Calculated properties

| formula | space group | case | method | result | measured |
|---|---|---|---|---|---|
| Cu2O | Pn-3m | (111) surface, 7.5 Å film | PBE | ionization energy 4.87 eV | ionisation energy = 5.54 eV (cuprite, simple cubic, (111) face, 300 K, photoemission with 6 eV laser light) |
| MnP-type NiSi | Pnma | (100) surface, 10.4 Å film | r2SCAN | surface energy σ 2.33 J m⁻² | - |